{"compound": "La5Mo2O12", "space_group": "P1", "system": "evaluated at temperature T = 300 K", "method": "r²SCAN+U", "lattice thermal conductivity [W/m·K]": 4.2, "lattice thermal conductivity κ_l in the absence of isotopic disorder [W/m·K]": 4.3, "lattice thermal conductivity at a grain size of 100 nm [W/m·K]": 2.8, "phononic thermal diffusivity [mm²/s]": 1.9, "isochoric heat capacity Cv [MJ/(m³ K)]": 2.19, "heat-capacity-weighted mean anharmonic linewidth relative to frequency (%)": 2.8}
{"compound": "rubidium tetrafluoroaurate (RbAuF4)", "space_group": "I4/mcm", "method": "DFT (r2SCAN)", "mean Rb on-site force constant [N/m]": 43, "mean Au on-site force constant [N/m]": 582, "mean F on-site force constant [N/m]": 140}
{"compound": "Cs2SiP2", "space_group": "Ibam", "measured": "volume = 32.66 Å³/atom (diffraction)", "method": "r²SCAN+rVV10", "volume [A^3/atom]": 32}
{"compound": "Bi2Cu5B4O14", "space_group": "P-1", "method": "DFT (r2SCAN)", "bismuth phonon band centre [cm⁻¹]": 107, "copper phonon band centre [cm⁻¹]": 212, "boron phonon band centre [cm⁻¹]": 891, "oxygen phonon band centre [cm⁻¹]": 489}